CsCl-type TlBr (Pm-3m): theory against experiment

Volume
- calculated, r2SCAN meta-GGA: 31.9 Å³/atom
- calculated, DFT (PBEsol): 29.96 Å³/atom
- calculated, PBE0: 32.66 Å³/atom
- calculated, PET-OMATPES (a learned potential that was trained on r2SCAN), at its own relaxed structure and not DFT's: 31.94 Å³/atom
- calculated, revTPSS: 31.05 Å³/atom
- calculated, MS2: 30.91 Å³/atom
- calculated, PET-MAD (a learned potential that was trained on r2SCAN), at its own relaxed structure and not DFT's: 32.2 Å³/atom
- calculated, PET-OMat-S (machine-learned potential): 33.27 Å³/atom
- calculated, CHGNet 0.3.0 (machine-learned potential): 33.07 Å³/atom
- calculated, B3LYP: 35.55 Å³/atom
- calculated, PBE+SOC: 33.01 Å³/atom
- calculated, DFT (PBE): 33.26 Å³/atom
- calculated, HSE06 hybrid DFT: 32.82 Å³/atom
- calculated, vdW-DF3-opt2: 30.98 Å³/atom
- experiment: 31.52 Å³/atom (diffraction)

LO phonon
- calculated, r2SCAN+rVV10: 114 cm⁻¹
- calculated, r2SCAN meta-GGA: 109 cm⁻¹
- calculated, revPBE: 92.3 cm⁻¹
- calculated, PBE0: 106 cm⁻¹
- calculated, HSE06 hybrid DFT: 104 cm⁻¹
- calculated, r2SCANh: 110 cm⁻¹
- calculated, HSEsol: 111 cm⁻¹
- calculated, DFT (PBE): 99.3 cm⁻¹
- calculated, HSE06+D3: 115 cm⁻¹
- calculated, RPBE: 89.9 cm⁻¹
- calculated, DFT-LDA: 113 cm⁻¹
- calculated, DFT (PBEsol): 108 cm⁻¹
- calculated, r2SCAN0: 111 cm⁻¹
- calculated, r2SCAN+D4: 109 cm⁻¹
- experiment: 101 cm⁻¹ (infrared reflectivity oscillator fit)

Lattice constant a
- calculated, DFT-LDA: 3.839 Å
- calculated, DFT (PBEsol): 3.908 Å
- calculated, revTPSS: 3.96 Å
- calculated, r2SCAN meta-GGA: 3.996 Å
- calculated, DFT (PBE): 4.052 Å
- calculated, PBE0: 4.027 Å
- calculated, vdW-DF-cx: 3.93 Å
- calculated, B3LYP: 4.143 Å
- calculated, SCAN: 3.976 Å
- calculated, OFR2: 3.928 Å
- calculated, HSE06 hybrid DFT: 4.034 Å
- calculated, MS2: 3.962 Å
- calculated, AM05: 3.969 Å
- calculated, vdW-DF3-opt2: 3.957 Å
- experiment: 3.986 Å (99.999% purity)
- experiment: 3.985 Å
- experiment: 3.97 Å (CsCl type, 298 K)

Shear modulus
- calculated, DFT (PBEsol): 11.18 GPa
- calculated, HSE06 hybrid DFT: 8.04 GPa
- calculated, DFT (PBE): 7.49 GPa
- calculated, revTPSS: 11.6 GPa
- calculated, vdW-DF2: 7.46 GPa
- calculated, DFT-LDA: 13.1 GPa
- calculated, HSE06+D3: 11.7 GPa
- calculated, AM05: 8.98 GPa
- calculated, r2SCAN meta-GGA: 10.18 GPa
- calculated, vdW-DF3-opt2: 11.2 GPa
- calculated, rVV10: 10.6 GPa
- calculated, PBE0: 8.4 GPa
- calculated, BLYP: 3.96 GPa
- calculated, BEEF-vdW: 7.28 GPa
- experiment: 8.9 GPa

Static dielectric constant
- calculated, r2SCAN+D4: 54.3
- calculated, DFT-LDA: 41.1
- calculated, r2SCAN+D3: 42.2
- calculated, HSEsol: 55.9
- calculated, r2SCAN0: 59.8
- calculated, r2SCAN+rVV10: 37
- calculated, r2SCAN meta-GGA: 56.4
- calculated, DFT (PBEsol): 50.7
- calculated, HSE06+D3: 38.1
- calculated, r2SCANh: 58.1
- experiment: 30
- experiment: 29.8 (table mostly at 300 K)
- experiment: 30.6 (290 K)

Transverse speed of sound
- calculated, MS2: 1.18 km/s
- calculated, rev-vdW-DF2: 1.2 km/s
- calculated, vdW-DF3-opt2: 1.21 km/s
- calculated, revPBE: 0.846 km/s
- calculated, r2SCAN meta-GGA: 1.173 km/s
- calculated, optB86b-vdW: 1.22 km/s
- calculated, DFT (PBE): 1.03 km/s
- calculated, optB88-vdW: 1.19 km/s
- calculated, r2SCAN+rVV10: 1.26 km/s
- calculated, SCAN: 1.19 km/s
- calculated, revTPSS: 1.24 km/s
- calculated, DFT (PBEsol): 1.189 km/s
- calculated, DFT-LDA: 1.25 km/s
- calculated, LAK: 1.14 km/s
- experiment: 1.096 km/s (CsCl type, single crystal, 298 K, Hill average of single-crystal constants, ultrasonic pulse)

Bulk modulus
- calculated, r2SCAN meta-GGA: 24.6 GPa
- calculated, PBE0: 21 GPa
- calculated, optB88-vdW: 24.9 GPa
- calculated, HSE06 hybrid DFT: 20.5 GPa
- calculated, DFT-LDA: 33.6 GPa
- calculated, revTPSS: 24 GPa
- calculated, LAK: 24.4 GPa
- calculated, SCAN: 26.3 GPa
- calculated, DFT (PBE): 19.8 GPa
- calculated, AM05: 21.6 GPa
- calculated, optB86b-vdW: 25.4 GPa
- calculated, RPBE: 12.9 GPa
- calculated, revPBE: 14.4 GPa
- calculated, DFT (PBEsol): 27.46 GPa
- experiment: 22.5 GPa (298 K, adiabatic)
- experiment: 22.4 GPa (CsCl type, 300 K, adiabatic)

Electron mass
- calculated, optB86b-vdW: 0.196 m_e
- calculated, DFT (PBEsol): 0.174 m_e
- calculated, r2SCAN meta-GGA: 0.22 m_e
- calculated, MS0: 0.23 m_e
- calculated, WC: 0.174 m_e
- calculated, r2SCAN+rVV10: 0.22 m_e
- calculated, DFT-LDA: 0.152 m_e
- calculated, MS2: 0.203 m_e
- calculated, DFT (PBE): 0.184 m_e
- calculated, PW91: 0.179 m_e
- calculated, GLLB-SC: 0.251 m_e
- calculated, HSE06 hybrid DFT: 0.219 m_e
- experiment: 0.52 m_e (polaron mass, low temperature, cyclotron resonance)
- experiment: 0.525 m_e (CsCl structure, polaron mass, R point)
- experiment: 0.5 m_e (cubic, polaron)

C44
- calculated, PET-MAD-S 1.6 (machine-learned potential): 5.68 GPa
- calculated, HSE06+D3: 10.9 GPa
- calculated, r2SCAN meta-GGA: 8.6 GPa
- calculated, DFT-LDA: 13.5 GPa
- calculated, revPBE: 2.3 GPa
- calculated, HSE06 hybrid DFT: 5.8 GPa
- calculated, r2SCAN0: 8.5 GPa
- calculated, r2SCAN+rVV10: 11.5 GPa
- calculated, DFT (PBE): 5.4 GPa
- calculated, DFT (PBEsol): 10.48 GPa
- calculated, PBE0: 6.3 GPa
- calculated, OFR2: 10 GPa
- calculated, vdW-DF3-opt2: 10.4 GPa
- calculated, HSEsol: 9.7 GPa
- experiment: 7.57 GPa (cubic, single crystal, 298 K)
- experiment: 7.56 GPa (cubic, single crystal, 293 K)
- experiment: 7.54 GPa (single crystal)

Young's modulus
- calculated, r2SCAN meta-GGA: 27 GPa
- calculated, DFT (PBE): 20 GPa
- calculated, r2SCAN0: 26.9 GPa
- calculated, DFT-LDA: 34.8 GPa
- calculated, BEEF-vdW: 19 GPa
- calculated, HSEsol: 28.7 GPa
- calculated, vdW-DF3-opt2: 29.4 GPa
- calculated, HSE06 hybrid DFT: 21.3 GPa
- calculated, rev-vdW-DF2: 28.2 GPa
- calculated, PBE0: 22.2 GPa
- calculated, B3LYP: 13.9 GPa
- calculated, optB86b-vdW: 29.4 GPa
- calculated, BLYP: 11 GPa
- calculated, DFT (PBEsol): 29.53 GPa
- experiment: 24 GPa
- experiment: 23 GPa